{"compound": "Zn12Mn", "space_group": "Im-3", "method": "SevenNet-l3i5 (machine-learned potential)", "V/N [Å^3/atom]": 15.3}
{"compound": "AlB4P3As2", "space_group": "R3m", "method": "PBEsol", "V/N [Å^3/atom]": 14.0}
{"compound": "FeB-type zirconium monosilicide", "method": "MACE-MPA-0 (machine-learned potential)", "V/N [Å^3/atom]": 17.6, "observed": "volume = 17.41 Å³/atom (diffraction)"}
{"compound": "ordered Cd0.4Hg0.6S0.4Te0.6", "space_group": "Cm", "method": "PBEsol", "V/N [Å^3/atom]": 30.4}
{"compound": "PdMn2Hf3", "space_group": "P4/mmm", "system": "+1% biaxial strain in the (110) plane", "method": "PBEsol", "V/N [Å^3/atom]": 16.2}
{"compound": "Ni4InGa5", "space_group": "Cm", "method": "SOGGA", "V/N [Å^3/atom]": 14.0}
{"compound": "B4P3As", "space_group": "R3m", "method": "PET-OMat-S+D3(BJ) (machine-learned potential)", "V/N [Å^3/atom]": 11.9}
{"compound": "Co2MoTi3Si3", "space_group": "Amm2", "system": "+2% biaxial strain in the (001) plane", "method": "PBEsol", "V/N [Å^3/atom]": 13.6}
{"compound": "ordered Zr0.5Ti0.5PdSi", "space_group": "R3m", "method": "LAK", "V/N [Å^3/atom]": 18.3}
{"compound": "AlAsSSe3", "space_group": "P1", "method": "PBEsol", "V/N [Å^3/atom]": 25.4}
{"compound": "Al4Ag", "space_group": "R-3m", "system": "-2.4% uniaxial strain along [1-100]", "method": "HISS", "V/N [Å^3/atom]": 16.2}
{"compound": "MoVTa3C5", "space_group": "Cm", "method": "HSE06", "V/N [Å^3/atom]": 10.5}
{"compound": "InHfSc2", "space_group": "P4/mmm", "method": "PET-OMat-S (machine-learned potential)", "V/N [Å^3/atom]": 23.0}
{"compound": "Zn2Cu4MnMg", "space_group": "P4/mmm", "system": "+3% biaxial strain in the (100) plane", "method": "PBEsol", "V/N [Å^3/atom]": 13.3}
{"compound": "Sr2LuBiO6", "space_group": "C2/m", "system": "+1.6% biaxial strain in the (010) plane", "method": "HSE06", "V/N [Å^3/atom]": 14.9}
{"compound": "InGa6Sb7", "space_group": "R3", "method": "MACE-MPA-0+D3(BJ) (machine-learned potential)", "V/N [Å^3/atom]": 29.5}
{"compound": "1T-niobium(IV) telluride", "method": "LDA", "V/N [Å^3/atom]": 24.5, "observed": "NbTe2 (C2/m): volume = 26.20 Å³/atom (diffraction)"}
{"compound": "boron antimonide", "space_group": "P42/mnm", "method": "PBEsol", "V/N [Å^3/atom]": 18.8}
{"compound": "MoTi2", "space_group": "C2/m", "method": "r2SCAN", "V/N [Å^3/atom]": 16.3}
{"compound": "Ti3Sn", "space_group": "Pmmn", "system": "+2% uniaxial strain along [001]", "method": "r2SCAN", "V/N [Å^3/atom]": 18.1}
{"compound": "Be3MgSeTe3", "space_group": "R3m", "method": "SG4", "V/N [Å^3/atom]": 23.0}
{"compound": "Sn2HfS2Se4", "space_group": "Cm", "system": "+0.8% uniaxial strain along [010]", "method": "r²SCAN+D3(BJ)", "V/N [Å^3/atom]": 25.2}
{"compound": "Al2F3", "space_group": "C2/m", "method": "AM05", "V/N [Å^3/atom]": 17.4}
{"compound": "C6H7N3OS", "space_group": "P21/c", "system": "at 1 GPa", "method": "rVV10", "V/N [Å^3/atom]": 9.7, "observed": "C6H7N3OS (P21/c) at ambient pressure: volume = 9.96 Å³/atom (294 K, diffraction)"}